compound & symmetry & case & experiment & functional & remark & result \\
\hline
Ga5AlP4As2 (010) & Cm & 17.5 Å thick film & - & SCAN+rVV10 & - & ionization potential 5.46 eV \\
Ta2MoCo9 (0001) & P-3m1 & 18.6 Å thick film & - & r2SCAN & - & DOS within ~0.2 eV of EF 0.939 states/eV per atom \\
SrInP & P4/nmm & - & - & PBEsol & - & unit cell dimension a 4.281 angstrom; c-axis length 9.121 angstrom; density ρ 4.638 g/cm^3; average nearest-neighbor distance 2.648 angstrom; mean bond length at the Sr site for 5-fold coordination 3.027 angstrom \\
CrPO5 & - & silicon atom occupying a phosphorus lattice site (SiP) in a sheet, sublattice concentration 1/4 & - & HSE06 & doubtful & ionization potential 8.28 eV \\
chalcopyrite MgSiP2 & I-42d & Cu substituting for Mg, 1 in 16 & - & PBEsol & doubtful: the moment doesn't fit the electron count, so bands are partly filled on this k-mesh & net spin magnetization integrated over the cell 0.750 μ_B; maximum spin magnetic moment on a single atom 0.156 μ_B \\
Co2Ni3Al2 (110) & C2/m & 9.8 Å thick film & - & r2SCAN & - & DOS within ~0.2 eV of EF 0.723 states/eV per atom; spin polarization near EF -48.48 %; maximum spin magnetic moment on a single atom 1.819 μ_B \\
SbGaSe2Te & - & two-dimensional structure & - & r2SCAN & doubtful & ionization potential 5.83 eV \\
FeNiAu2 & P4mm & - & - & BEEF-vdW & - & DOS within ~0.4 eV of EF 0.776 states/eV per atom; spin polarization near EF -60.24 %; maximum spin magnetic moment on a single atom 2.787 μ_B \\
Nb5Ga3 & - & (101)-cut slab, approximately 11 Å thick & - & PBEsol & - & unit cell dimension a 10.24 angstrom; length of lattice vector b 11.40 angstrom; average nearest-neighbor distance 2.642 angstrom; height difference Δz between the highest and lowest atoms 9.729 angstrom \\
Cu3Au2Sn & C2 & - & - & LDA & - & mean atomic volume 14.6 Å^3/atom \\
YbMnSb2 & P4/nmm & - & YbMnSb2 (orthorhombic Pnma): ordered moment = 3.17 μB (single crystal, for Mn, single-crystal neutron diffraction) & LDA+U & 4f levels left out; 4f moments left out & maximum spin magnetic moment on a single atom 4.102 μ_B \\
Zr2TaSe5Te & P1 & neutral tantalum self-interstitial (Ta_i), 36-atom host supercell, chemical potentials taken from the elemental phases & - & r2SCAN+rVV10 & doubtful: it includes the strain energy of another functional's geometry & E_f 0.47 eV \\
Sr4Ag & Fmmm & - & - & PBEsol & - & Debye characteristic temperature from elastic data 158.1 K \\
YMn4Si2 (100) & Cmmm & 9.6 Å thick film & - & r2SCAN & - & WF 4.52 eV \\
MgCd2Te3 & P3m1 & phosphorus atom occupying a tellurium lattice site (PTe) (site 5 of 6), sublattice concentration 1/18 & - & HSE06 & - & substitution energy E_sub 2.43 eV \\
W2Pt4Ni3 & - & (100)-cut slab, ~8 Å thick, indexed on the ordered crystal's axes, outermost Ni replaced by Cu & - & HSE03 & - & WF 4.08 eV \\
A15 Nb3Te & - & - & - & vdW-DF3-opt2 & - & mean atomic volume 18.2 Å^3/atom \\
2H-TaS2 & P63/mmc & Te substituting for S, 1 in 16 & - & r2SCAN+D3(BJ) & doubtful: the cells may differ in a second way, such as a distortion that only some of them made, so their differences needn't come from the stated change & substitution energy E_sub 1.32 eV \\
GaAlNAs (100) & Pmn21 & 3.5 Å thick film & - & HISS & - & ionization potential 6.28 eV \\
BaZn5 & Cmcm & lanthanum atom occupying a barium lattice site (LaBa), sublattice concentration 1/4 & - & r2SCAN & - & substitution energy E_sub -0.40 eV \\
BaIr2Sn2 & Cmme & aluminum atom occupying a tin lattice site (AlSn) (4-fold site), sublattice concentration 1/12 & - & AM05 & doubtful: it includes the strain energy of another functional's geometry & substitution energy E_sub -0.18 eV \\
Mg5Pt6In & Immm & (001) surface, 18.8 Å film & - & LDA & doubtful: it includes the strain energy of another functional's geometry & E_surf 1.90 J/m2 \\
WMoSSe3 & Pmc21 & two-dimensional structure, thickness 1 layer & - & LDA & - & calculated band-gap energy 1.66 eV \\
Cs4Sb2O5 & Cm & - & - & PBEsol & - & enthalpy of formation -1.56 eV per atom \\
La2Rh3CuGa4 & P-4m2 & platinum atom occupying a rhodium lattice site (PtRh) (4-fold site), 16.7% Pt doping & - & r2SCAN & - & unit cell dimension a 4.320 angstrom; c-axis length 10.12 angstrom; doped-site bond distance d_avg, averaged over the 4 nearest neighbours 2.526 angstrom; per-atom volume change ΔV/V0 0.664 % \\
FrAgF5 & C2/m & neutral F vacancy (site 2 of 3), 28-atom cell & - & r2SCAN & doubtful & DOS within ~0.4 eV of EF 0.184 states/eV per atom \\
InGa3P3As & R3m & (11-20) surface, 4.0 Å film & - & HISS & - & ionization potential 6.20 eV \\
Sr2Pd4P3 (100) & I-4m2 & 4.2 Å thick film & - & HISS & doubtful & WF 3.86 eV \\
Ga5As3Se3 & Pmm2 & germanium atom occupying an arsenic lattice site (GeAs) (site 1 of 2), sublattice concentration 1/12 & - & MACE-MPA-0 (machine-learned potential) & - & substitution energy E_sub 0.82 eV \\
Zr3CN & R3m & neutral zirconium vacancy (VZr) (next to 3 C and 3 N), 35-atom supercell & - & HSE06 & doubtful: the average over energy may be far from the value at the Fermi level itself, and can even change the other way & DOS within ~0.4 eV of EF 0.443 states/eV per atom \\
TiHf6Zr2 & Amm2 & - & - & HSE06 & - & enthalpy of formation 0.07 eV per atom \\
Ru3Al2B2 & Cmmm & - & - & r2SCAN & - & unit cell dimension a 3.026 angstrom; length of lattice vector b 17.62 angstrom; c-axis length 2.922 angstrom \\